Computed values

1. TiNiGe [#62], compare: structure: LDA volume in LDA 13.10 Å³ per atom, formation energy in LDA -0.767 eV per atom
2. anti-rutile dititanium nitride, compare: elements: LDA volume in LDA 11.73 Å³ per atom, formation energy in LDA -1.609 eV per atom; vs measured: volume = 12.37 Å³/atom (diffraction), formation enthalpy = -1.373 eV/atom (handbook value quoted as experimental)
3. ZrTi2Ga [#63], compare: mixture: LDA volume in LDA 17.18 Å³ per atom, formation energy in LDA -0.349 eV per atom, largest moment on an atom in LDA 0.00 μB
4. strontium carbodiimide [#140], compare: structure: LDA volume in LDA 13.07 Å³ per atom, formation energy in LDA -1.013 eV per atom; vs measured: SrCN2 (R-3m): volume = 17.12 Å³/atom (293 K, diffraction); SrCN2 (phase not stated): formation enthalpy = -72.5 kcal/mol (298 K)